Calculated properties

- SiBi$_4$Te$_7$ [P$\bar{3}$m1, No. 164], under biaxial strain of -0.75% in the (0001) plane: r2SCAN+rVV10 unit-cell edge length a 4.308 Å, unit-cell edge length c 24.64 Å, theoretical density 7.367 g/cm^3, average nearest-neighbor distance 3.039 Å, shortest center-to-vertex distance in the Bi coordination polyhedron 3.048 Å, first-shell Bi bond distance (max.) 3.268 Å
- MgHg7S4Se4 [P3m1], +1.2% biaxial strain in the (11-20) plane: r²SCAN unit-cell edge length a 4.287 Å, unit-cell edge length c 28.25 Å, theoretical density 7.007 g/cm^3, average nearest-neighbor distance 2.599 Å, shortest center-to-vertex distance in the Se coordination polyhedron 2.605 Å, first-shell Se bond distance (max.) 2.705 Å
- PdTaF$_6$ [Fm$\bar{3}$m, No. 225]: r²SCAN unit-cell edge length a 8.582 Å, theoretical density 4.218 g/cm^3, average nearest-neighbor distance 1.967 Å, shortest center-to-vertex distance in the F coordination polyhedron 1.908 Å, first-shell F bond distance (max.) 1.908 Å
- Rb$_6$OSe$_2$ [P$\bar{3}$m1, No. 164]: HSE unit-cell edge length a 7.726 Å, unit-cell edge length c 5.853 Å, theoretical density 3.769 g/cm^3, average nearest-neighbor distance 2.894 Å
- YHfFe$_2$CGe$_2$ [Cm, No. 8], 2.5 GPa: r²SCAN unit-cell edge length a 10.34 Å, b 3.798 Å, unit-cell edge length c 6.571 Å, theoretical density 8.708 g/cm^3, average nearest-neighbor distance 2.120 Å, shortest center-to-vertex distance in the Y coordination polyhedron 2.562 Å
- C$_8$H$_6$N$_2$O$_2$Te$_4$ [P$\bar{1}$, No. 2], 2 GPa: r2SCAN+D3(BJ) unit-cell edge length a 3.873 Å, b 6.694 Å, unit-cell edge length c 11.39 Å, theoretical density 3.968 g/cm^3, average nearest-neighbor distance 1.367 Å, shortest center-to-vertex distance in the H coordination polyhedron 1.086 Å
- Mg2Zn3S5 [Imm2], -1% uniaxial strain along [010]: HSE unit-cell edge length a 3.893 Å, b 19.36 Å, unit-cell edge length c 5.547 Å, theoretical density 3.218 g/cm^3, average nearest-neighbor distance 2.363 Å, shortest center-to-vertex distance in the S coordination polyhedron 2.347 Å
- Ag$_3$TeSe$_4$ [Cmmm, No. 65], ε_[001] = -1%, uniaxial: r²SCAN unit-cell edge length a 7.976 Å, b 7.850 Å, unit-cell edge length c 5.619 Å, theoretical density 7.242 g/cm^3, average nearest-neighbor distance 2.797 Å, shortest center-to-vertex distance in the Te coordination polyhedron 2.798 Å
- CoPd2AuIn2 [P-4m2]: r²SCAN unit-cell edge length a 3.887 Å, unit-cell edge length c 6.963 Å, theoretical density 11.02 g/cm^3, average nearest-neighbor distance 2.717 Å
- Al$_3$In$_3$P$_2$N$_3$Sb [Pmm2, No. 25], under biaxial strain of +1% in the (100) plane: r²SCAN unit-cell edge length a 3.885 Å, b 10.49 Å, unit-cell edge length c 5.454 Å, theoretical density 4.866 g/cm^3, average nearest-neighbor distance 2.157 Å, shortest center-to-vertex distance in the Sb coordination polyhedron 2.571 Å
- Hg$_4$Zn$_3$Se$_2$Te$_5$ [R3m, No. 160]: r²SCAN unit-cell edge length a 4.423 Å, unit-cell edge length c 76.29 Å, theoretical density 6.915 g/cm^3, average nearest-neighbor distance 2.659 Å
- Ca$_2$MnS$_3$ [C2/m, No. 12], 6 GPa: GGA-PBEsol unit-cell edge length a 6.550 Å, b 3.762 Å, unit-cell edge length c 9.108 Å, theoretical density 3.422 g/cm^3, average nearest-neighbor distance 2.622 Å, shortest center-to-vertex distance in the Ca coordination polyhedron 2.714 Å
- AgCrP$_2$S$_6$ [P2/c, No. 13], ε_[001] = +1.2%, uniaxial: r2SCAN+rVV10 (remark: not the ground state) unit-cell edge length a 6.768 Å, b 10.52 Å, unit-cell edge length c 5.985 Å, theoretical density 3.366 g/cm^3, average nearest-neighbor distance 2.123 Å, shortest center-to-vertex distance in the Cr coordination polyhedron 2.424 Å [expt.: AgCrP2S6 (P2/c): a = 6.747, b = 10.633, c = 5.886 Å (single crystal, 300 K, single-crystal X-ray diffraction, on the paper's own axes)]
- PTeF$_3$ [Pmn2$_1$, No. 31], 8 GPa: HSE06+D3 unit-cell edge length a 6.343 Å, b 5.917 Å, unit-cell edge length c 4.291 Å, theoretical density 4.445 g/cm^3, average nearest-neighbor distance 1.677 Å, average distance from the Te site to the atoms in its nearest-neighbour shell 2.215 Å
- PtPd$_3$Ge$_4$ [Pm, No. 6]: r²SCAN unit-cell edge length a 5.755 Å, b 3.623 Å, unit-cell edge length c 6.227 Å, theoretical density 10.29 g/cm^3, average nearest-neighbor distance 2.489 Å, β (conventional cell) 90.05 °
- ZrCo6P4 [P-6m2]: r²SCAN unit-cell edge length a 6.441 Å, unit-cell edge length c 3.448 Å, theoretical density 7.623 g/cm^3, average nearest-neighbor distance 2.241 Å, shortest center-to-vertex distance in the P coordination polyhedron 2.166 Å, first-shell P bond distance (max.) 2.317 Å
- La$_3$CoInS$_7$ [P6$_3$, No. 173], nonmagnetic calculation: GGA-PBEsol unit-cell edge length a 9.944 Å, unit-cell edge length c 6.211 Å, theoretical density 5.088 g/cm^3, average nearest-neighbor distance 2.508 Å [expt.: La3CoInS7 (P63): a = 10.131, c = 6.276 Å (X-ray diffraction)]
- ordered Al$_{0.5}$Ga$_{1.5}$O$_3$ [R3, No. 146], under biaxial strain of +3% in the (0001) plane: r²SCAN unit-cell edge length a 5.086 Å, unit-cell edge length c 13.09 Å, theoretical density 5.644 g/cm^3, average nearest-neighbor distance 1.939 Å, shortest center-to-vertex distance in the Al coordination polyhedron 1.911 Å, first-shell Al bond distance (max.) 1.990 Å
- LuVPO [Pmma, No. 51], under biaxial strain of -1% in the (100) plane: HSE unit-cell edge length a 5.663 Å, b 4.070 Å, unit-cell edge length c 5.879 Å, theoretical density 6.689 g/cm^3, average nearest-neighbor distance 2.233 Å, shortest center-to-vertex distance in the Lu coordination polyhedron 2.086 Å
- MnFe$_3$Co$_3$ [Fmm2, No. 42], ε_[010] = +2.4%, uniaxial: r²SCAN unit-cell edge length a 2.832 Å, b 4.157 Å, unit-cell edge length c 28.13 Å, theoretical density 8.008 g/cm^3, average nearest-neighbor distance 2.437 Å, shortest center-to-vertex distance in the Co coordination polyhedron 2.418 Å
- KLuO$_2$ [P6$_3$/mmc, No. 194], 20 GPa: HSE unit-cell edge length a 3.242 Å, unit-cell edge length c 11.65 Å, theoretical density 7.709 g/cm^3, average nearest-neighbor distance 2.288 Å, shortest center-to-vertex distance in the K coordination polyhedron 2.577 Å, first-shell K bond distance (max.) 2.577 Å
- Y6Ir3CoNi2Zn3 [Imm2], -0.75% uniaxial strain along [001]: r²SCAN unit-cell edge length a 8.267 Å, b 12.51 Å, unit-cell edge length c 5.544 Å, theoretical density 8.584 g/cm^3, average nearest-neighbor distance 2.631 Å, shortest center-to-vertex distance in the Y coordination polyhedron 2.829 Å
- Sc$_3$C$_2$ [R$\bar{3}$m, No. 166], 5 GPa: r²SCAN unit-cell edge length a 3.321 Å, unit-cell edge length c 24.92 Å, theoretical density 3.326 g/cm^3, average nearest-neighbor distance 2.223 Å, shortest center-to-vertex distance in the C coordination polyhedron 2.179 Å, first-shell C bond distance (max.) 2.398 Å
- Pb$_2$TiSnO$_6$ [Fm$\bar{3}$m, No. 225]: r²SCAN unit-cell edge length a 8.011 Å, theoretical density 8.746 g/cm^3, average nearest-neighbor distance 2.142 Å